compound & symmetry & case & method & atomic volume [Å3/atom] & measured \\
\hline
FrBaBiO₄ (francium barium bismuth oxide) & I4mm & - & r2SCAN & 19.4 & - \\
NbI₂Br & C2/m & - & r2SCAN+rVV10 & 32.0 & - \\
KMo₄O₁₂ (potassium molybdenum oxide) & C2/m & nonmagnetic calculation & r2SCAN+rVV10 & 13.8 & - \\
La-Mg compound La₂Mg₁₇ & R3̄m & - & r2SCAN & 24.7 & La2Mg17 (P63/mmc): volume = 25.05 Å³/atom (diffraction) \\
CuPbSeF & P4/nmm & - & r2SCAN & 18.4 & - \\
Ca2AlF7 & Cc & - & PBE & 12.9 & Ca2AlF7 (Pnma): volume = 12.84 Å³/atom (diffraction) \\
Li₅Mn₄O₁₀ (lithium manganese oxide) & P1 & - & r2SCAN+U & 8.8 & - \\
Na3Fe2O5 & P-1 & - & r2SCAN+U & 11.0 & - \\
VCoAs₂O₆ & P4₁22 & - & r2SCAN+U & 16.8 & - \\
ErOsSi (erbium osmium silicide) & Cmcm & - & r2SCAN & 17.7 & - \\
SrAlH₃ (strontium aluminum hydride) & P2₁/m & - & HSE06 & 14.3 & - \\
Cs-Sn compound CsSn & P4₂/nmc & nonmagnetic calculation & r2SCAN & 49.4 & CsSn (I41/acd): volume = 45.51 Å³/atom (295 K, diffraction) \\
Tl₃AsO₄ & P6₃mc & - & PBE & 22.2 & - \\
Be₂CaGeSi & P4/nmm & - & PBE & 15.3 & - \\
Li₂CrCl₄ (lithium chromium chloride) & C2/c & - & r2SCAN+U & 20.5 & volume = 20.39 Å³/atom (diffraction) \\
KMoO₃ (potassium molybdenum oxide) & Pm3̄m & - & r2SCAN+U & 12.1 & - \\
Cu₂CoI₄ (copper cobalt iodide) & I4̄2m & - & HSE06 & 32.5 & - \\
Cu₂Ti₂O₅ (copper titanium oxide) & C2/m & - & HSE06 & 11.9 & - \\
Ti₂ReB₂ (titanium rhenium boride) & P4/mbm & - & r2SCAN & 11.1 & volume = 11.09 Å³/atom (diffraction) \\
Co₅O₉ (cobalt oxide) & Immm & - & r2SCAN & 9.0 & - \\
VRh₃Ge₄ (vanadium rhodium germanide) & Pm & - & r2SCAN & 15.2 & - \\
Ce-Ni-Sn compound CeNiSn & Pnma & - & PBE & 21.5 & volume = 21.77 Å³/atom (diffraction) \\
Ca₂MnWO₆ (calcium manganese tungsten oxide) & P2₁/c & - & r2SCAN & 11.9 & - \\
Lu₅Os₃Ir₈B₂ (lutetium osmium iridium boride) & C2/m & nonmagnetic calculation & r2SCAN & 16.0 & - \\